{"formula": "antiperovskite Li3SeF", "xc": "hybrid DFT (HSE06)", "calculated band-gap energy [eV]": 5.01}
{"formula": "Cu2SiS3", "sg": "Cmc21", "xc": "hybrid DFT (HSE06)", "calculated band-gap energy [eV]": 2.38, "lab value": "Cu2SiS3 (phase not stated): band gap = 2.56 eV"}
{"formula": "Li3Mg2Ir", "sg": "R-3m", "case": "(0001) surface", "xc": "RPBE", "DFT (RPBE) adsorption energy for C* [eV]": 2.26}
{"formula": "Cs (100)", "sg": "Im-3m, No. 229", "xc": "r2SCAN+rVV10", "workfunction [eV]": 1.96, "lab value": "Cs (Im-3m): work function = 1.9 eV (approximate value)"}
{"formula": "Bi2 O6 W1", "sg": "C2/m, No. 12", "xc": "DFT (r2SCAN)", "formation energy per atom [eV/atom]": -1.82, "lab value": "Bi2 O6 W1 (Pca21): formation enthalpy = -1441 kJ/mol (oxide-melt solution calorimetry)"}
{"formula": "Mo5 Pd3", "sg": "C2/m, No. 12", "case": "spin polarization neglected", "xc": "DFT (r2SCAN)", "crystal density [g/cm³]": 10.78, "cohesive energy per atom [eV/atom]": 5.07, "total density of states (TDOS) at EF [per eV per atom]": 0.682}
{"formula": "O45 Sr17 Ti14", "sg": "Pmm2, No. 25", "xc": "r2SCAN+U", "dominant facet family's share of the equilibrium crystal shape (ECS) area [%]": 62}
{"formula": "Mo2C", "sg": "Pnnm", "xc": "DFT (r2SCAN)", "shear elastic modulus [GPa]": 158, "Young's modulus of elasticity [GPa]": 404, "lab value": "Mo2C (Pbcn): shear modulus = 139 GPa (ultrasonic pulse-echo); Mo2C (β, hcp, P63/mmc): Young's modulus = 533 GPa"}
{"formula": "Al1 Ca1 O4 Y1", "sg": "I4mm, No. 107", "xc": "DFT (r2SCAN)", "crystal density [g/cm³]": 4.67, "cohesive energy per atom [eV/atom]": 6.52}
{"formula": "Mn1 O6 Ti3", "sg": "I41/amd, No. 141", "xc": "DFT (r2SCAN)", "atomic volume [Å^3/atom]": 11.6}
{"formula": "Ni7 O8", "sg": "Fm-3m, No. 225", "xc": "r2SCAN+U", "calculated smallest direct gap [eV]": 1.91}
{"formula": "Zr2Ru5Ga2", "sg": "Cmcm", "xc": "DFT (r2SCAN)", "remark": "the magnetic order is undecided", "largest atomic magnetic moment [μB]": 0.36, "magnetization [T]": 0.05, "Fermi-level spin polarization magnitude [%]": 42, "lowest energy among non-FM spin configurations, referenced to FM [meV per magnetic atom]": 0.0}